Compound  Space group  Case  Theory  Remark  Result  experiment
Y3Ir2Au  P4/mmm  -  MACE-MPA-0 (machine-learned potential)  without LO-TO splitting  ω_max(Γ) 178 1/cm  -
AuTlBr4  C2/m  -1.5% biaxial strain in the (010) plane  rVV10  -  strain energy per atom 1.562 meV per atom; average in-plane stress (tensile positive) -0.518 GPa  -
MoSnPtS6  Cm  -  r2SCAN+rVV10  without LO-TO splitting  ω_max(Γ) 366 1/cm  -
PdCu4  I4/m  -  DFT (LDA)  -  density of electronic states g(E) within roughly 0.2 eV on either side of the Fermi level 0.313 states/eV per atom  -
BeCdGeTe4  I-4  -  hybrid DFT (HSE06)  -  computed lowest direct bandgap 1.536 eV  -
Cu2SnTe3  Cm  -  PET-OMat-S (machine-learned potential)  -  cell volume per atom 29.4 Å³ per atom  -
Au3AgZn4  R-3m  -  DFT-PBEsol  -  cell volume per atom 15.3 Å³ per atom  -
KRbMg3GeP4  P2  -  hybrid DFT (HSE06)  -  computed E_g 1.63 eV  -
fluorite-type PtAl2  Fm-3m  -  EAM (force field)  -  lowest optical phonon frequency at Γ (imaginary shown as negative) 214.8 1/cm  -
hexagonal FeGe  P6/mmm  uniaxial [1-100] strain of -3.6%, laterally clamped  PET-OMat-S (machine-learned potential)  -  lowest optical phonon frequency at Γ (imaginary shown as negative) 137.2 1/cm  -
CsAuS3  C2/c  -  DFT-PBEsol  -  lowest optical phonon frequency at Γ (imaginary shown as negative) 24.73 1/cm; average ε_∞ 5.567; n_∞ (orientational average) 2.359  -
HfGe  Fm-3m  -  PET-OMAD-S (machine-learned potential)  -  Hill-averaged shear modulus G_H 60.73 GPa; modulus of elasticity (Hill average) 156.2 GPa; C11 306.1 GPa; C12 29.07 GPa; C44 32.35 GPa; maximum zone-centre phonon frequency ω_max of the modelled cell 230.9 1/cm  -
CaLaZnNbO6  P1  -  DFT (LDA)  doubtful  effective mass of electrons 1.44 m_0  -
Hf2ZrN2  R3m  -  PET-MAD-S 1.6 (machine-learned potential)  -  B_0 177 GPa  -
Sr2Cu2TiSe5  C2/m  -  DFT (r2SCAN)  -  density ρ 5.407 g cm⁻³; mean nearest-neighbour distance 2.547 Å; cell parameter a 13.42 Å; unit cell dimension b 3.987 Å; lattice parameter c 9.525 Å; conventional unit-cell parameter β 116.1 deg  -
CsRbHgF6  P3m1  -  DFT (r2SCAN)  -  lowest optical phonon frequency at Γ (imaginary shown as negative) -111.1 1/cm  -
Rh  R-3m  -  DFT (LDA)  -  cell volume per atom 13.3 Å³ per atom  Rh (Fm-3m): volume = 13.75 Å³/atom (diffraction)
Ba3Sr4O7  Immm  ε_[001] = -2.4%, uniaxial  SevenNet-0 (machine-learned potential)  -  cell volume per atom 19.4 Å³ per atom  -
BaSrW2O8  I-4  -  DFT (LDA)  -  E_f -3.06 eV atom⁻¹  -
ZrAgGa2  P4/mmm  +3% (001) biaxial strain  PET-OMAD-S (machine-learned potential)  -  cell volume per atom 17.5 Å³ per atom  -
Sc4InGaN6  P2/m  -  hybrid DFT (HSE06)  -  computed E_g 1.99 eV  -
Mg2Cd2SeTe3  Amm2  -  PET-MAD-S 1.6 (machine-learned potential)  -  B_0 39 GPa  -
TaNbPd4  Pmmm  -  r2SCAN+SOC  -  cell volume per atom 15.6 Å³ per atom  -
BaCdO2  Pnma  -  DFT-PBEsol  -  E_f -1.90 eV atom⁻¹  -